First-principles data

* tetragonal Pb2Sn2Se2TeS (No. 123), 2 + 2 superlattice: PET-OMat-S (machine-learned potential) mean atomic volume 30 Å3/atom
* orthorhombic RhSi (No. 62): PBEsol formation energy -0.9 eV per atom [expt.: RhSi (P213): formation enthalpy -122.17 kJ/mol]
* orthorhombic ordered Si0.5Sn0.25Ge0.25 (No. 25), 1 + 1 superlattice: PBEsol Sn–neighbour distance averaged over the 4 closest atoms 2.615 Å
* orthorhombic Pt2NiCoFe4 (No. 47), 2 + 2 superlattice: PBEsol (remark: doubtful) formation energy -0.1 eV per atom
* rhombohedral Nb2LiKO6 (No. 146): r2SCAN+D3(BJ)-ATM electron effective mass m* 1.16 m0
* rutile TiO2 (P42/mnm): LDA (remark: doubtful: it includes the strain energy of another functional's geometry) formation energy -3.4 eV per atom [expt.: formation enthalpy -944 kJ/mol (rutile, 298 K)]
* YTaO4 (P21): MACE-MPA-0 (machine-learned potential) mean atomic volume 12 Å3/atom [expt.: YTaO4 (P2/c): volume 12.21 Å³/atom (diffraction)]
* tetragonal Bi2LiNaTe4 (No. 119), 1 + 1 superlattice: AM05 (remark: doubtful: the gap is so narrow that the bands may be inverted) electron effective mass m* 0.05 m0
* Al2SbAs (Pca21), 2 + 2 superlattice: PET-OMat-S (machine-learned potential) bulk modulus B 57 GPa
* tetragonal Co2Fe2N (No. 123): SevenNet-0 (machine-learned potential) formation energy 0.0 eV per atom
* rhombohedral ordered GaP0.5Sb0.5 (No. 160): PBE mean atomic volume 25 Å3/atom
* CeYCu4Si2Ge2 (P4mm), 1 + 1 superlattice: PBE formation energy -0.5 eV per atom
* Cd2SSe (P3m1): PBE+D3(BJ) mean atomic volume 27 Å3/atom
* CdI2, sheet, two layers, parallel, I over a deeper I: revPBE+D3(BJ)+SOC E_vac − E_CBM 3.7 eV
* orthorhombic Hf4CN (No. 65), 1 + 1 superlattice: PBE formation energy -1.0 eV per atom
* cubic SnHfSrBaO6 (No. 216), 1 + 1 superlattice: PBE mean atomic volume 14 Å3/atom
* TaW2 (Fmmm): PBEsol density of states within about 0.4 eV of the Fermi energy 0.477 states/eV per atom
* ordered PtS0.5Te0.5, two-dimensional crystal, two layers, turned 180°, S over Te: RPBE (remark: doubtful) electron work function 4.4 eV
* BiSbSeTe2, two-dimensional crystal: r2SCAN+rVV10 (remark: doubtful) E_vac − E_CBM 4.3 eV
* monoclinic CaSrN (No. 10), 1 + 1 superlattice: optB88-vdW mean atomic volume 26 Å3/atom
* CsCl-type CsI (Pm-3m): PBEsol mean atomic volume 46 Å3/atom [expt.: volume 47.62 Å³/atom (diffraction)]
* HfSTe, sheet, two layers, turned 180°, Te over Te: PBE density of states within about 0.2 eV of the Fermi energy 0.171 states/eV per atom
* trigonal GaAlIn4Sb6 (No. 156), 2 + 2 superlattice: PBE formation energy -0.1 eV per atom
* hexagonal SnCsP (No. 186): LAK electron effective mass m* 0.18 m0
* tetragonal TiSrO3 (No. 99): revTPSS electron effective mass m* 0.60 m0 [expt.: TiSrO3 (Pm-3m): electron mass 1.5 mₑ (a cyclotron mass, at a low temperature, by quantum oscillations, on electron-doped single crystals)]
* D019 Ti3Ga (P63/mmc): PET-MAD-S 1.6 (machine-learned potential) mean atomic volume 16 Å3/atom [expt.: volume 16.54 Å³/atom (diffraction)]
* trigonal Pb2SiGeC4 (No. 156), 1 + 1 superlattice: r2SCAN (remark: doubtful: it includes the strain energy of another functional's geometry) formation energy 0.9 eV per atom
* WS2, sheet, two layers, turned 180°, S over a hollow: PBE E_vac − E_CBM 3.7 eV
* Ge2Sb2S5, two-dimensional crystal: PBE0@PBE computed minimum vertical band gap 1.528 eV
* WSTe, two-dimensional crystal, two layers, parallel, S over Te: PBE (remark: doubtful) electron work function 3.1 eV
* ordered In0.5Ga0.5Te, two-dimensional crystal, two layers, turned 180°, Te over Ga: PBEsol+D3(BJ) (remark: doubtful) VBM depth below vacuum 4.8 eV
* hexagonal Au3Mg (No. 194): r2SCAN crystallographic density Dx 14.76 g/cc, mean distance to the closest neighbouring atom 2.872 Å, lattice constant a 5.785 Å, lattice parameter c 4.775 Å, Mg–neighbour distance averaged over the 12 closest atoms 2.899 Å